Computed values

## Au1 Cu5 [#189]
r2SCAN+SOC results
N(E) within ~0.2 eV of E$_F$: 0.302 states/eV per atom

## Ag8 Mo1 [#139]
PBEsol+DMFT results
highest long-lived on-site d-electron moment in the paramagnetic (PM) phase: 3.376 Bohr magnetons
maximum short-time (τ = 0) d-shell moment: 3.620 Bohr magnetons

## ordered Si$_{0.75}$Ge$_{0.25}$C [#215]
GGA-PBEsol results
remark: doubtful: two programs disagree under PBEsol
lattice thermal conductivity (κ$_{xx}$ + κ$_{yy}$ + κ$_{zz}$)/3 at 300 K with one isotope per element: 279.6 W m-1 K-1

## ZrRu2Si [Fm-3m], -1% uniaxial strain along [001]
evGW0@r2SCAN results
calculated energy band gap: 0.55 eV

## C2 Sc2 V1 [#15]
optB88-vdW results
remark: doubtful: it includes the strain energy of another functional's geometry
ΔH$_f$: -0.67 eV atom⁻¹

## SrZrCu2Zn2 [P-3m1]
PET-OMAD-S (machine-learned potential) results
C44: 15.09 GPa
Poisson's ratio from the Hill-averaged bulk and shear moduli: 0.313
v$_L$ (polycrystal): 4.002 km s⁻¹
shear sound speed (polycrystalline): 2.090 km s⁻¹
Debye temperature from elastic wave velocities: 259.3 K

## C2 Nb3 [#164]
GGA-PBEsol results
average volume per atom: 12.8 Å^3/atom

## Ag1 Mg3 Si2 Y3 [#189]
HSEsol results
calculated energy band gap: 0.00 eV

## Co1 Cu1 Ni1 Sn2 [#156], keeping the CoNiCuAl$_2$ lattice
GGA-PBEsol results
lowest optical phonon frequency at Γ (imaginary shown as negative): 134.6 cm-1

## gamma-CuI [F-43m], at 1 GPa
r2SCAN+D3(BJ) results
average volume per atom: 26.1 Å^3/atom
experiment: CuI (F-43m) at ambient pressure: volume = 29.08 Å³/atom (diffraction)

## Mo3W5 [C2], on the lattice of Nb3W5
r²SCAN results
N(E) within ~0.2 eV of E$_F$: 0.474 states/eV per atom

## Cs4 Li2 Na2 Se3 Te1 [#42]
MS-PBEl results
average volume per atom: 35.1 Å^3/atom

## C4 Pt1 Si4 Sn1 [#156], (11-20)-plane biaxial strain: +1.5%
HSE results
average volume per atom: 12.9 Å^3/atom

## Al6 As1 P3 Sb2 [#156]
r²SCAN results
ΔH$_f$: -0.50 eV atom⁻¹

## 2H-NbSe2 [P63/mmc], +3% biaxial strain in the (0001) plane
LDA results
lowest optical phonon frequency at Γ (imaginary shown as negative): 16.93 cm-1

## BeHg3S4 [I-42m], -1% biaxial strain in the (001) plane
HSE results
lowest optical phonon frequency at Γ (imaginary shown as negative): 33.26 cm-1

## Cu1 Ga1 O4 Sn2 [#12], under uniaxial strain of +2% in the [001] direction
HSE results
calculated energy band gap: 2.04 eV

## Al1 Cd1 Sb1 Se1 [#160]
SevenNet-l3i5 (machine-learned potential) results
remark: without LO-TO splitting
highest optical phonon frequency at Γ: 317 cm-1

## Hf1 Se3 Te1 Zr1 [#156]
r2SCAN+rVV10 results
average volume per atom: 26.8 Å^3/atom

## Nb3Pd2 [I4/mmm], -3% biaxial strain in the (001) plane
optB88-vdW results
N(E) within ~0.2 eV of E$_F$: 0.738 states/eV per atom

## Ge1 Pt1 Ru1 Si1 [#26]
HSE results
remark: doubtful: it includes the strain energy of another functional's geometry
ΔH$_f$: -0.69 eV atom⁻¹

## Au1 Zn2 Zr1 [#225]
r²SCAN results
average volume per atom: 16.4 Å^3/atom

## BaWO4 [I41/amd]
r²SCAN results
lowest optical phonon frequency at Γ (imaginary shown as negative): 56.51 cm-1
average ε$_∞$: 2.898
static refractive index n(0) averaged over directions: 1.702
double refraction (n$_e$ − n$_o$): 0.100
experiment: BaWO4 (I41/a): refractive index = 1.84

## Ba1 O2 [#63]
GGA-PBEsol results
lowest optical phonon frequency at Γ (imaginary shown as negative): 91.90 cm-1
mean κ$_{lat}$ (T = 300 K): 4.592 W m-1 K-1
lattice thermal conductivity (κ$_{xx}$ + κ$_{yy}$ + κ$_{zz}$)/3 at 300 K with one isotope per element: 4.598 W m-1 K-1